DFT results

| Crystal | Symmetry | System | Method | Remark | Result | expt. |
|---|---|---|---|---|---|---|
| AgC4N3 | Ima2 | - | r²SCAN+D3(BJ) | - | lattice parameter a 7.853 Å; b-axis lattice constant 9.578 Å; c lattice constant 6.375 Å; ρ 2.742 g/cm^3; average nearest-neighbour interatomic distance 1.310 Å; mean interlayer spacing ⟨d⟩ 4.789 Å | a = 8.008, b = 10.072, c = 6.228 Å (single crystal, 250 K, single-crystal X-ray diffraction, on the paper's own axes) |
| Zr$_{2}$VGe$_{6}$ | C222 | - | WC | doubtful: it includes the strain energy of another functional's geometry | formation energy per atom -0.47 eV/atom | - |
| CsRb$_{3}$Cu$_{2}$P$_{2}$ | Pm | K-on-Cs substitution, 1 out of 4 | rev-vdW-DF2 | doubtful: it includes the strain energy of another functional's geometry | substitution energy E$_{sub}$ -0.06 eV | - |
| SrZnAsF | - | (100) surface slab, ~8 Å thick | AM05 | - | IP 3.34 eV | - |